DFT results

Compound, Space group, Case, Method, Volume per atom [Å^3/atom], observed
chalcostibite copper antimony disulphide, -, under uniaxial strain of +1% in the [001] direction, r2SCAN, 21, unstrained CuSbS2 (Pnma): volume = 20.69 Å³/atom (diffraction)
GaAl3P2NAs, "Pm, No. 6", -, PET-OMAD-S (machine-learned potential), 18, -
LaYPdZn, "F-43m, No. 216", -, r2SCAN, 24, -
Ge3S5Se, Cm, +1% biaxial strain in the (001) plane, rVV10, 21, -
Na2LiBrI2, "Cmcm, No. 63", -, r2SCAN, 29, -
Sc2HfWO, "P4/mmm, No. 123", -, PBEsol, 16, -
ScCu4Zn, F-43m, -, LDA+U, 13, -
BaCaPt2N2, "P-4m2, No. 115", -, r2SCAN+SOC, 19, -
Ca2HgCuP2, "P-6m2, No. 187", -, PET-MAD-S 1.6 (machine-learned potential), 21, -
hexagonal-diamond germanium, "P6_3/mmc, No. 194", starting from the lonsdaleite prototype, r2SCAN+D3(BJ), 23, "Ge (Fd-3m): volume = 22.64 Å³/atom (298 K, diffraction)"
SrScPt2Zn, "I-4m2, No. 119", -, r2SCAN+SOC, 21, -
Al2TaC3, P-3m1, +1% biaxial strain in the (10-10) plane, PBEsol, 10, -
AgAl5, Pmmm, -, r2SCAN, 16, -
BaCuAgSnS3Se, "P1, No. 1", -, PBEsol, 24, -
AuPd4, "I4/mmm, No. 139", -, EAM (force field), 15, -
MgBe2Se3, "Cc, No. 9", -, r2SCAN, 20, -